{"formula": "Cs3GeF7", "sg": "Pm-3m", "xc": "r2SCAN+rVV10", "mean atomic volume [A^3/atom]": 19.9, "experiment": "Cs3GeF7 (P4/mbm): volume 20.06 Å³/atom (diffraction)"}
{"formula": "RbZn4SbAs2", "sg": "P4/mmm", "xc": "r²SCAN", "formation energy from the elements [eV per atom]": -0.32}